cubic Pd₃Al in Pm3̄m, on the lattice of Pd3Sn / PBEsol / bulk modulus B0: 113 GPa
In2CrO6 in I-42m, on the lattice of In2MoO6 / PBEsol / bulk modulus B0: 112 GPa
rhombohedral CaZrN₂ in R3̄m / HSE06 / bulk modulus B0: 178 GPa
rhombohedral CaTiH₄ in R3̄m, on the lattice of SrTiH4 / HSE06 / bulk modulus B0: 51 GPa
Cr2RhPt in Cmmm, on the lattice of V2RhPt / MACE-MPA-0 (machine-learned potential) / bulk modulus B0: 157 GPa
Nb2Pt2Se5Te3 in P3m1 / rVV10 / bulk modulus B0: 41 GPa
orthorhombic NbIr₂Co in Ama2 / SevenNet-0 (machine-learned potential) / bulk modulus B0: 268 GPa
In2S2Se in R-3m / HSE06+D3 / bulk modulus B0: 35 GPa
Zn4AlGaO7 in P63/mmc / MACE-MPA-0+D3(BJ) (machine-learned potential) / bulk modulus B0: 161 GPa
1T-NbSe2 in P-3m1 / GFN1-xTB (tight binding) / bulk modulus B0: 72 GPa; vs observed: NbSe2 (P63/mmc): bulk modulus = 41 GPa
rhombohedral Nb₅C₄N in R3̄m / MACE-MPA-0 (machine-learned potential) / bulk modulus B0: 324 GPa
monoclinic AuAgSi₄P₄ in P2/c / PET-OMat-S (machine-learned potential) / bulk modulus B0: 52 GPa
cubic SrGeS₃ in Pm3̄m / LDA / bulk modulus B0: 74 GPa
trigonal ordered CdBe₂Se₁.₅Te₁.₅ in P3m1 / PET-OMat-S (machine-learned potential) / bulk modulus B0: 51 GPa
AuAl in P21/m / r2SCAN / bulk modulus B0: 119 GPa
rhombohedral Rh₄Fe in R3̄m / PBEsol / bulk modulus B0: 264 GPa
Rh2CoSi in I4/mmm / PBEsol / bulk modulus B0: 253 GPa
rhombohedral SrPtBr₆ in R3̄, on the lattice of SrNiBr6 / PBEsol / bulk modulus B0: 41 GPa
cubic Ba₆TiO₈ in Fm3̄m / rigid-ion Morse (force field) / bulk modulus B0: 60 GPa
In2Al5P5As2 in R3m / MACE-MPA-0 (machine-learned potential) / bulk modulus B0: 83 GPa
cubic PbHfSe₃ in Pm3̄m / PBEsol / bulk modulus B0: 72 GPa
tetragonal Lu₃PdNi₂ in P4/mmm / r2SCAN / bulk modulus B0: 106 GPa
rock-salt NaH / WC / bulk modulus B0: 24 GPa; vs observed: bulk modulus = 19.4 GPa (powder, high-pressure X-ray diffraction)
orthorhombic InGa₃AsBi₃ in Amm2 / PBEsol / bulk modulus B0: 44 GPa
tetragonal Cu₉Hg₂Ge in P4/mmm / PBEsol / bulk modulus B0: 145 GPa
tetragonal Sr₂Cu₂ZnO₂Se₂ in I4/mmm / PBEsol / bulk modulus B0: 82 GPa
tetragonal Ta₂CoZn in P4/mmm / HSE06 / bulk modulus B0: 186 GPa
trigonal K₂PdNiH₆ in P3̄m1 / MACE-MPA-0 (machine-learned potential) / bulk modulus B0: 35 GPa
orthorhombic Ru₂CoNi₄ in Imm2 / MACE-MPA-0 (machine-learned potential) / bulk modulus B0: 228 GPa
trigonal Ti₃CoNi₂Si₃ in P3m1 / MACE-MPA-0 (machine-learned potential) / bulk modulus B0: 130 GPa
tetragonal YHf₄Fe₅ in P4/mmm / PET-OMat-S (machine-learned potential) / bulk modulus B0: 148 GPa
triclinic ordered Mg₀.₂Cd₀.₄Zn₀.₄O in P1 / SevenNet-0 (machine-learned potential) / bulk modulus B0: 109 GPa